Calculated properties

Q: What does DFT-PBEsol give for BaZnInGa₂ (space group Imm2, orthorhombic)?
A: The theoretical band gap Eg is 0.00 eV.

Task: estimate the DFT-HSE06 result for CuNbF6 (space group Fm-3m).
Answer: theoretical band gap Eg 2.38 eV

Q: What does HISS give for Au₃AgZn₂ (space group P4/mmm, tetragonal)?
A: The theoretical band gap Eg is 0.00 eV.

Task: estimate the DFT (LDA) result for HfS₃ (space group P2₁/m, monoclinic) (-4.5% uniaxial strain along [010], other dimensions held).
Answer: theoretical band gap Eg 0.38 eV
In the lab, unstrained HfS3 (ZrSe3 type, P21/m) shows an optical gap of 2.8 eV (optical absorption).

Task: estimate the DFT-PBEsol result for Pt₄GaSi (space group P4/mmm, tetragonal).
Answer: theoretical band gap Eg 0.00 eV

Task: estimate the LDA+U result for NaLiZnS2 (space group P3m1).
Answer: theoretical band gap Eg 2.20 eV
Measurements on NaLiZnS2 (alloy, P-3m1) find a band gap of 3.41 eV (UV-Vis transmission).

Task: estimate the DFT-HSE06 result for zinc-blende MnTe (on the lattice of MgTe).
Answer: theoretical band gap Eg 1.76 eV
In the lab, MnTe (zincblende, F-43m) shows a band gap of 3.18 eV (film, 10 K).

Q: What does HISS give for In₃Al₂P₂Sb₃ (space group R3m, rhombohedral)?
A: The theoretical band gap Eg is 0.40 eV.